Computed values

AlB3GaN5 [R3m, rhombohedral] by HSEsol => volume 8 Å³ per atom
Ge7Sn3 [Imm2] by r2SCAN meta-GGA => volume 26 Å³ per atom
Mg2Rh [C2/c] by r2SCAN meta-GGA => volume 16 Å³ per atom
C2KN2Na [C2/c, monoclinic] by r2SCAN meta-GGA => volume 19 Å³ per atom
AgInTe2 [I-42d], at 1.5 GPa by DFT (PBEsol) => volume 32 Å³ per atom [experiment: AgInTe2 (I-42d) at ambient pressure: volume 33.02 Å³/atom (diffraction)]
ZnGa2SeS3 [Cm] by SevenNet-0 (machine-learned potential) => volume 22 Å³ per atom
intermetallic TaVMoRu [P4mm, tetragonal] by mBEEF => volume 15 Å³ per atom
boron phosphide (BP) [Fmm2, orthorhombic] by rVV10 => volume 17 Å³ per atom [experiment: BP (F-43m): volume 11.68 Å³/atom (diffraction)]
BeSnP2 [I-42d] by PET-OMAD-S (machine-learned potential) => volume 20 Å³ per atom
Pt3CuAl2 [P3m1], +2.4% biaxial strain in the (0001) plane by rMS-RPBEl => volume 15 Å³ per atom
beta-bismuth tetratitanate by DFT (PBEsol) => volume 12 Å³ per atom [experiment: volume 12.24 Å³/atom (diffraction)]
Sr2BeAs2 (strontium beryllium arsenide) [Cmc21, orthorhombic] by HSE12s => volume 27 Å³ per atom
Ti3Au [P4/mmm], -1% biaxial strain in the (001) plane by HSE12s => volume 17 Å³ per atom [experiment: unstrained Ti3Au (Pm-3m): volume 17.83 Å³/atom (diffraction)]
HgCN2 [P21/c], -3% biaxial strain in the (010) plane by rVV10 => volume 15 Å³ per atom [experiment: unstrained HgCN2 (P21/c): volume 15.25 Å³/atom (diffraction)]
InSiTe3 [P-31m, trigonal], -1.6% [1-100] uniaxial strain by HSE06+D3 => volume 31 Å³ per atom
intermetallic HfTiCu4In2 [P4/mmm, tetragonal] by HSEsol => volume 15 Å³ per atom
C3Si5 [R3m, rhombohedral], -1% [0001] uniaxial strain by MACE-MPA-0 (machine-learned potential) => volume 12 Å³ per atom
intermetallic BaNiZn [P63/mmc, hexagonal] by N12 => volume 24 Å³ per atom
intermetallic MoPt3 [R-3m, rhombohedral] by HSE06 hybrid DFT => volume 15 Å³ per atom
ordered In0.5Ga0.5Sb [P-4m2, tetragonal], 4/4 superlattice by PET-OMAD-S+D3(BJ) (machine-learned potential) => volume 30 Å³ per atom
Mg2Cd2STe3 [Cm], -2.4% biaxial strain in the (001) plane by r2SCAN meta-GGA => volume 31 Å³ per atom
HfTi2PtS8 (hafnium titanium platinum sulfide) [C2/m, monoclinic] by r2SCAN meta-GGA => volume 21 Å³ per atom
MgHg2Zn2Te5 [Imm2] by HSE06 hybrid DFT => volume 32 Å³ per atom
In6N3PAs2 [P31m] by SG4 => volume 21 Å³ per atom
TaAs [I41md] by r²SCAN50 => volume 17 Å³ per atom
ordered Sn0.6Si0.4 [Imm2, orthorhombic] by DFT (PBEsol) => volume 28 Å³ per atom
ordered W0.75Mo0.25 [Fm-3m, cubic] by HSE06 hybrid DFT => volume 16 Å³ per atom
AsO4Ru [I41md, tetragonal] by HISS => volume 10 Å³ per atom
RbTcF6 (rubidium technetium fluoride) [Fm-3m, cubic], ε_biax = +3% in the (110) plane by DFT (PBEsol) => volume 26 Å³ per atom
BaAg3Ge (barium silver germanide) [I4mm, tetragonal] by r2SCAN meta-GGA => volume 24 Å³ per atom
Al2NP [P3m1], +0.8% biaxial strain in the (11-20) plane by GAM => volume 15 Å³ per atom
C4HfSiZr2 [P3m1, trigonal], ε_biax = +0.75% in the (11-20) plane by r2SCAN meta-GGA => volume 15 Å³ per atom